DFT results

Compound & Space group & Case & measured & Functional & Volume per atom [Å^3/atom] \\
\hline
Na2BeB2O5 & C2/c & - & volume 10.51 Å³/atom (293 K, diffraction) & r2SCAN+rVV10 & 10.1 \\
LiSiBO4 & I-4 & - & volume 9.29 Å³/atom (diffraction) & GGA-PBE & 9.7 \\
YReB4 & Pbam & - & - & r2SCAN meta-GGA & 10.3 \\
BaAg2PbSe4 & I222 & - & - & r2SCAN meta-GGA & 29.2 \\
CoU2O6 & P321 & - & - & HSE06 hybrid DFT & 13.3 \\
Be2TcN3 & Cm & - & - & r2SCAN meta-GGA & 8.9 \\
Y2Tl3Pb3 & Pmmm & - & - & r2SCAN meta-GGA & 27.6 \\
Nb3S4 & P63/m & - & - & r2SCAN+rVV10 & 19.3 \\
CsSn2Br5 & I4/mcm & - & volume 34.36 Å³/atom (diffraction) & HSEsol & 33.8 \\
PaU2Se6 & P-62m & - & - & HSE06 hybrid DFT & 23.7 \\
Fe3Co3Ge2 & P-4m2 & - & - & r2SCAN+rVV10 & 11.4 \\
AlGe2TaO6 & R3 & - & - & r2SCAN meta-GGA & 14.6 \\
lithium gallium disulfide & I-42d & - & LiGaS2 (Pna21): volume 20.01 Å³/atom (diffraction) & r2SCAN+rVV10 & 19.7 \\
normal spinel Mg2TiO4 & Fd-3m & - & - & r2SCAN meta-GGA & 10.5 \\
LiHf2AsSe3 & P-1 & - & - & r2SCAN meta-GGA & 23.4 \\
barium zinc fluoride & Cmc21 & - & volume 14.79 Å³/atom (10 K, diffraction) & r2SCAN0 & 14.7 \\
KCuSe & P4/nmm & non-spin-polarized & KCuSe (P63/mmc): volume 24.06 Å³/atom (diffraction) & r2SCAN meta-GGA & 22.8 \\
hematite (diiron trioxide) & - & - & volume 10.06 Å³/atom (diffraction) & PBE+U & 10.4 \\
Sr3CaMnO5 & C2/m & - & - & r2SCAN+U & 15.2 \\
CsZnAuSe2 & Cmme & - & - & r2SCAN+rVV10 & 28.2 \\
BaBeSi2O6 & P21 & - & - & r2SCAN meta-GGA & 12.2 \\
CuGeF7 & Imma & - & - & r2SCAN meta-GGA & 12.7 \\
CsGaSe3 & P21/c & - & volume 32.34 Å³/atom (diffraction) & r2SCAN+rVV10 & 31.7 \\
CaMo2B6 & R-3m & - & - & GGA-PBE & 9.9 \\